First-principles data

crystal & symmetry & system & theory & remark & result & experiment \\
\hline
Lu$_3$ScHfN$_4$ & Cm, #8 & +3% [010]/[100] shear strain & PBEsol & - & density of states within about 0.2 eV of the Fermi energy 0.294 states/eV per atom; E$_{strain}$ 4.136 meV/atom; σ$_{shear}$ 3.225 GPa & - \\
LiNiI$_4$ & P2/m, #10 & - & r²SCAN-L & - & density of states within about 0.2 eV of the Fermi energy 0.645 states/eV per atom; spin polarization near the Fermi level 41.94 %; maximum atom-resolved spin moment 0.976 Bohr magnetons & - \\
In$_3$Se$_4$ & R-3m, #166 & uniaxial strain ∥ [1-100]: -3.6% & r²SCAN+D4+SOC & - & density of states within about 0.2 eV of the Fermi energy 0.158 states/eV per atom & - \\
Ti$_6$CoPd & Pm-3, #200 & - & PBEsol & - & density of states within about 0.2 eV of the Fermi energy 1.435 states/eV per atom & - \\
Nb$_6$IrCo & I4/mmm, #139 & using the V$_6$IrCo cell parameters & PBEsol & - & density of states within about 0.2 eV of the Fermi energy 0.767 states/eV per atom & - \\
Pt$_5$Mn & P4/mmm, #123 & - & OFR2 & not the ground state & density of states within about 0.2 eV of the Fermi energy 1.239 states/eV per atom; spin polarization near the Fermi level 19.93 %; maximum atom-resolved spin moment 3.716 Bohr magnetons & - \\
GeSeTe & Immm, #71 & - & HSE06+D3(BJ) & - & density of states within about 0.2 eV of the Fermi energy 0.128 states/eV per atom & - \\
TiCo$_2$As$_2$ & P-3m1, #164 & uniaxial strain ∥ [1-100]: +1.5% & PBEsol & - & density of states within about 0.2 eV of the Fermi energy 0.810 states/eV per atom; E$_{strain}$ 1.329 meV/atom; uniaxial stress (tension positive) 2.094 GPa & - \\
CoPd & R-3m, #166 & - & LDA & - & density of states within about 0.2 eV of the Fermi energy 1.109 states/eV per atom; Fermi-surface average of v$_F$ 3.539 10⁵ m/s; spin polarization near the Fermi level -72.93 %; maximum atom-resolved spin moment 1.847 Bohr magnetons; magnetocrystalline anisotropy K per atom (K > 0 for an easy axis) 0.140 meV/atom; magnetocrystalline anisotropy energy per unit volume (positive values favor an easy axis) 1.761 MJ/m³ & Co0.5Pd0.5 (alloy, Fm-3m): ordered moment = 1.97 μB (for Co, magnetic diffuse neutron scattering) \\
YCu$_2$Ga$_2$ & P4/nmm, #129 & - & OFR2 & doubtful & density of states within about 0.2 eV of the Fermi energy 0.489 states/eV per atom & - \\
ZrNi$_2$Si$_2$ & I4/mmm, #139 & - & r2SCAN & - & density of states within about 0.2 eV of the Fermi energy 0.542 states/eV per atom & - \\
TiAgGe$_2$ & P4/nmm, #129 & using the HfAgGe$_2$ cell parameters & PBEsol & - & density of states within about 0.2 eV of the Fermi energy 0.524 states/eV per atom; G$_{Hill}$ 47.12 GPa; Young's modulus (Voigt–Reuss–Hill average) 119.5 GPa; C11 139.7 GPa; C12 78.82 GPa; C13 54.13 GPa & - \\
Hf$_2$PdSi$_2$ & C2/m, #12 & - & PBEsol & - & density of states within about 0.2 eV of the Fermi energy 0.404 states/eV per atom & - \\
Rb$_2$NbBr$_4$I$_2$ & I4/mmm, #139 & - & r2SCAN & - & density of states within about 0.2 eV of the Fermi energy 1.048 states/eV per atom & - \\
MgMnRh$_2$ & Fm-3m, #225 & using the MgTaRh$_2$ cell parameters & LDA & - & density of states within about 0.2 eV of the Fermi energy 1.110 states/eV per atom; Fermi-surface average of v$_F$ 2.440 10⁵ m/s; spin polarization near the Fermi level 57.18 %; maximum atom-resolved spin moment 3.485 Bohr magnetons & - \\
Pd2Ni2GeSi & P4mm & - & LDA & - & density of states within about 0.2 eV of the Fermi energy 0.154 states/eV per atom & - \\
Ru$_5$Co$_3$PtNi & P4mm, #99 & using the Fe$_5$Co$_3$PtNi cell parameters & PBEsol & doubtful & density of states within about 0.2 eV of the Fermi energy 1.242 states/eV per atom; spin polarization near the Fermi level -15.17 % & - \\
PdAu$_5$Zn$_4$ & Cmmm, #65 & using the PdAu$_5$Cu$_4$ cell parameters & r²SCAN+rVV10 & - & density of states within about 0.2 eV of the Fermi energy 0.271 states/eV per atom & - \\
SnGa$_2$GeP$_4$ & Fmm2, #42 & using the SnIn$_2$GeP$_4$ cell parameters & WC & - & density of states within about 0.2 eV of the Fermi energy 0.295 states/eV per atom & - \\
Ir$_3$Si & I4/mcm, #140 & +4.5% biaxial strain parallel to (001) & LDA & - & density of states within about 0.2 eV of the Fermi energy 0.896 states/eV per atom & - \\
Zr5WZn2 & I4/mmm & -3% biaxial strain in the (110) plane & HSE06 & - & density of states within about 0.2 eV of the Fermi energy 0.830 states/eV per atom & - \\
La$_2$Cu$_2$AlGa$_5$ & Amm2, #38 & uniaxial strain ∥ [001]: +2.4% & r2SCAN & - & density of states within about 0.2 eV of the Fermi energy 0.313 states/eV per atom; E$_{strain}$ 3.129 meV/atom; uniaxial stress (tension positive) 2.027 GPa & - \\
Nb5Mo3 & P4/mmm & -0.8% uniaxial strain along [001] & SOGGA & - & density of states within about 0.2 eV of the Fermi energy 0.773 states/eV per atom; E$_{strain}$ 1.156 meV/atom; uniaxial stress (tension positive) -2.451 GPa & - \\
Hf2OsIn & P4/mmm & on the lattice of Hf2FeIn & LDA & - & density of states within about 0.2 eV of the Fermi energy 0.683 states/eV per atom & - \\